Calculated properties

According to CHGNet 0.3.0 (machine-learned potential), WHf2SiO8 (space group P2) has a Voigt–Reuss–Hill shear modulus of 59.52 GPa, an E_Hill of 162.1 GPa, a Poisson's ratio νH in the Hill approximation of 0.362, a polycrystalline longitudinal elastic wave velocity vl of 5.651 km s⁻¹, a transverse sound velocity vt of the polycrystalline aggregate of 2.629 km s⁻¹ and a Debye temperature ΘD from the average sound velocity of 394.0 K.
At the PBEsol level, Pb3GeSe4 (space group Pm-3m) (remark: doubtful) shows a Voigt–Reuss–Hill shear modulus of 32.37 GPa, an E_Hill of 81.76 GPa, an elastic stiffness constant C11 of 147.7 GPa, an elastic stiffness constant C12 of 12.42 GPa, an elastic stiffness constant C44 of 18.78 GPa and a Poisson's ratio νH in the Hill approximation of 0.263.
At the PET-MAD-S 1.6 (machine-learned potential) level, HfPtSi2 (space group Pmmm) (remark: doubtful) shows a Voigt–Reuss–Hill shear modulus of 56.21 GPa, an E_Hill of 151.5 GPa, a Poisson's ratio νH in the Hill approximation of 0.347, a polycrystalline longitudinal elastic wave velocity vl of 4.556 km s⁻¹, a transverse sound velocity vt of the polycrystalline aggregate of 2.203 km s⁻¹ and a Debye temperature ΘD from the average sound velocity of 296.2 K.
According to EAM (force field), bcc tungsten has a Voigt–Reuss–Hill shear modulus of 158.5 GPa, an E_Hill of 405.9 GPa, an elastic stiffness constant C11 of 514.8 GPa, an elastic stiffness constant C12 of 204.8 GPa and an elastic stiffness constant C44 of 160.9 GPa. In experiments on it, the shear modulus is 150 GPa (soft), the Young's modulus is 410 GPa (wire), the C11 is 501 GPa (bcc), the C12 is 204.53 GPa (bcc, single crystal, 300 K, adiabatic) and the C44 is 160.7 GPa (single crystal, 298 K).
At the PET-MAD-S 1.6+D3(BJ) (machine-learned potential) level, Mg3PSb (space group P3m1) shows a Voigt–Reuss–Hill shear modulus of 15.18 GPa, an E_Hill of 41.61 GPa, an elastic stiffness constant C11 of 88.70 GPa, an elastic stiffness constant C12 of 53.67 GPa, an elastic stiffness constant C13 of 27.50 GPa and an elastic stiffness constant C33 of 89.39 GPa.
At the MACE-MPA-0 (machine-learned potential) level, GaSb (space group F-43m) (on the lattice of InSb) shows a Voigt–Reuss–Hill shear modulus of 18.32 GPa, an E_Hill of 38.05 GPa, an elastic stiffness constant C11 of 31.60 GPa, an elastic stiffness constant C12 of 4.81 GPa, an elastic stiffness constant C44 of 22.60 GPa and a Poisson's ratio νH in the Hill approximation of 0.038. Experiment gives unstrained GaSb (F-43m) a shear modulus of 34.2 GPa (isotropic average of measured elastic constants), a Young's modulus of 85 GPa (polycrystal, 298 K), a C11 of 88.5 GPa (single crystal, 298 K, adiabatic) and a C44 of 43.3 GPa (single crystal, 298 K, adiabatic). Experiment gives unstrained GaSb (ZnS type, F-43m) a C12 of 40.4 GPa (single crystal, adiabatic). Experiment gives unstrained GaSb (zincblende, F-43m) a Poisson's ratio of 0.31.
At the PET-MAD-S 1.6 (machine-learned potential) level, LaAuGa3 (space group I-4m2) shows a Voigt–Reuss–Hill shear modulus of 32.95 GPa, an E_Hill of 87.04 GPa, an elastic stiffness constant C11 of 130.6 GPa, an elastic stiffness constant C12 of 42.11 GPa, an elastic stiffness constant C13 of 61.49 GPa and an elastic stiffness constant C33 of 141.7 GPa.
At the SevenNet-0 (machine-learned potential) level, zinc blende magnesium oxide shows a Voigt–Reuss–Hill shear modulus of 45.46 GPa, an E_Hill of 120.0 GPa, an elastic stiffness constant C11 of 140.3 GPa, an elastic stiffness constant C12 of 96.12 GPa and an elastic stiffness constant C44 of 73.37 GPa. When MgO (NaCl type, Fm-3m) is measured, the Young's modulus is 310 GPa (polycrystal). When MgO (periclase, Fm-3m) is measured, the shear modulus is 131 GPa (298 K, VRH aggregate from single-crystal moduli).